{"formula": "Ag₄P₂S₇", "sg": "No. 15", "xc": "HSE06", "volume [Å³/atom]": 22.1, "lab value": "volume 21.02 Å³/atom (diffraction)"}
{"formula": "Yb₂GaGe₂", "sg": "No. 127", "xc": "r2SCAN", "volume [Å³/atom]": 21.1}
{"formula": "Ni₄BeB₄", "sg": "No. 71", "xc": "r2SCAN", "volume [Å³/atom]": 8.0}
{"formula": "NiAs-type nickel bismuthide", "xc": "r2SCAN+rVV10", "volume [Å³/atom]": 18.9}
{"formula": "CuHS", "sg": "No. 4", "xc": "r2SCAN+D4", "volume [Å³/atom]": 14.2}
{"formula": "GaTeCl", "sg": "Pnnm", "xc": "vdW-DF3-opt2", "volume [Å³/atom]": 28.6, "lab value": "volume 28.80 Å³/atom (diffraction)"}
{"formula": "Ba₂Rh₃Cd", "sg": "No. 166", "xc": "r2SCAN", "volume [Å³/atom]": 21.6}
{"formula": "AlSI", "sg": "No. 29", "xc": "r2SCAN+rVV10", "volume [Å³/atom]": 30.7}
{"formula": "NaLaSn₂S₄", "sg": "No. 119", "xc": "r2SCAN+rVV10", "volume [Å³/atom]": 24.5}
{"formula": "TaMo₂SbS₆", "sg": "No. 12", "xc": "optB86b-vdW", "volume [Å³/atom]": 19.9}
{"formula": "RaHfS₃", "sg": "No. 140", "xc": "r2SCAN+rVV10", "volume [Å³/atom]": 25.0}
{"formula": "BeZnSn₂Sb₄", "sg": "No. 82", "xc": "r2SCAN", "volume [Å³/atom]": 29.9}
{"formula": "MoSiP", "sg": "No. 129", "xc": "r2SCAN", "volume [Å³/atom]": 14.2}
{"formula": "α-B2O3", "sg": "P3121", "xc": "r2SCAN", "volume [Å³/atom]": 9.1, "lab value": "volume 9.05 Å³/atom (diffraction)"}
{"formula": "SrZn₂P₂", "sg": "No. 62", "xc": "r2SCAN", "volume [Å³/atom]": 20.0}
{"formula": "Sc2ZrSb2Te", "sg": "P63/mmc", "xc": "r2SCAN", "volume [Å³/atom]": 25.3}
{"formula": "Ba₂SnNbO₆", "sg": "No. 225", "xc": "r2SCAN", "volume [Å³/atom]": 14.2}
{"formula": "Pb₂O(IO₃)₂", "sg": "No. 7", "xc": "r2SCAN+rVV10", "volume [Å³/atom]": 17.2}
{"formula": "Sr₂Cd", "sg": "No. 139", "xc": "r2SCAN", "volume [Å³/atom]": 40.4}
{"formula": "Zr₆IrPb₂", "sg": "No. 189", "xc": "r2SCAN", "volume [Å³/atom]": 22.6}
{"formula": "MgZn₅O₆", "sg": "No. 157", "xc": "r2SCAN", "volume [Å³/atom]": 11.8}
{"formula": "Rh₃S₈", "sg": "No. 148", "xc": "r2SCAN", "volume [Å³/atom]": 16.7}
{"formula": "SO3", "sg": "P21/c", "xc": "r2SCAN+rVV10", "volume [Å³/atom]": 12.7, "lab value": "volume 13.78 Å³/atom (diffraction)"}
{"formula": "sodium lanthanum disulfide (NaLaS₂)", "sg": "No. 227", "xc": "r2SCAN", "volume [Å³/atom]": 25.8}